With DFT-PBEsol, we obtain for Ti3Si5C8 (space group P3m1) a theoretical E_gap of 1.07 eV.

Calculations on AgInGa5 (space group P4/mmm) (+2.4% equibiaxial strain in (110), other strain components zero) with DFT-r2SCAN yield a DOS near EF (about ±0.2 eV) of 0.370 states/eV per atom and a ⟨σ∥⟩ (tension positive) of 1.950 GPa.

With DFT-PBEsol, we obtain for ZrNiGe (space group P4/nmm) (at p = 10 GPa) a DOS near EF (about ±0.2 eV) of 0.492 states/eV per atom.

With DFT-r2SCAN, we obtain for wurtzstannite Cu2HgGeS4 a volume per atom of 19.9 Å³ per atom. Measurements on Cu2HgGeS4 (I-42m) find a volume of 19.84 Å³/atom (diffraction).

Calculations on Ba2SnOS3 (space group Immm) with HSEsol yield a theoretical E_gap of 1.54 eV.

Calculations on RuCu2 (space group P-3m1) with DFT-PBEsol yield a ΔHf of 0.21 eV atom⁻¹.

Calculations on Ba4PtAu (space group C2/m) with PET-OMat-S (machine-learned potential) yield a bulk modulus K of 12 GPa.

Calculations on Pb2FeTaO6 (space group Pmm2) with DFT-PBEsol (remark: not the ground state) yield a DOS near EF (about ±0.2 eV) of 0.307 states/eV per atom, a spin polarization ratio near the Fermi energy of -47.24 % and a largest atomic spin magnetic moment of 3.283 μ_B. Measurements on Pb2FeTaO6 (alloy, R3m) find an ordered moment of 3.08 μB (for Fe, 10 K, neutron powder diffraction).

Calculations on MgCd3S2TeSe (space group Pm) with DFT-PBEsol yield a volume per atom of 27.3 Å³ per atom.

Calculations on Nb4GaC2P (space group P-6m2) (at p = 1.5 GPa) with DFT-r2SCAN yield a 589 nm reflectivity of 48.28 %, a RI at 589 nm of 3.664, a 589 nm extinction coefficient of 2.566, a RI at 193 nm of 2.295 and a 193 nm extinction coefficient of 2.374.

Calculations on Fe2PtNi3 (space group P4/mmm) ((001) biaxial strain, ε = -1.6%) with DFT-PBEsol yield a strain along the (001) plane normal of 1.846 %.

With TPSS, we obtain for α-WO3 (space group P4/nmm) (strained +1.5% in shear between [001] and [100]) an energy relative to the unstrained structure of 0.590 meV atom⁻¹ and a shear stress component of 0.890 GPa.